orthorhombic Ni1 Pt1 W2 in No. 47 | GGA-PBEsol | atomic volume 14.1 Å³/atom
YCuO3 in R-3c, +1.6% biaxial strain in the (0001) plane | r²SCAN | atomic volume 10.8 Å³/atom
monoclinic Ag3 W5 in No. 12 | PET-OMat-S (machine-learned potential) | atomic volume 16.6 Å³/atom
Fr3RbCu4 in Pmmm | r2SCAN0 | atomic volume 42.3 Å³/atom
orthorhombic La3 Nb1 O7 in No. 63, +0.8% [010] uniaxial strain | r²SCAN | atomic volume 15.0 Å³/atom [experiment: unstrained La3 Nb1 O7 (Cmcm): volume 15.01 Å³/atom (diffraction)]
rhombohedral Co3 Ni1 Si6 Ta2 in No. 160, under an applied pressure of 3 GPa | PET-OMAD-S (machine-learned potential) | atomic volume 13.5 Å³/atom
trigonal Ag3 As2 Ce1 in No. 164 | rMS-RPBEl | atomic volume 20.4 Å³/atom
tetragonal germanium diselenide (GeSe2) in No. 122 | HSE | atomic volume 28.7 Å³/atom